First-principles data

When ZnBiO2I in P4mm is calculated with HSE06, the theoretical least direct gap is 3.31 eV.
We ran r²SCAN+D4 on P3N3Br4Cl4 in Cm and found that its theoretical least direct gap is 2.76 eV.
When GaBi2CsO5 in C2/m is calculated with HSE06, the theoretical least direct gap is 3.38 eV.
We ran r2SCAN on K3TaSe6 in P1 and found that its theoretical least direct gap is 1.52 eV.
When Si4BiAs3 in P-3m1 is calculated with HSE06, the theoretical least direct gap is 0.73 eV.
We ran HSE06 on double perovskite InNaCs2Cl6 and found that its theoretical least direct gap is 4.51 eV. When it is measured, the optical gap is 4.9 eV (powder, UV-vis absorption).
We ran HSE06 on LiTl2AlCl6 in Fm-3m and found that its theoretical least direct gap is 5.18 eV.
We ran HSE06 on NaCN phase III and found that its theoretical least direct gap is 7.10 eV.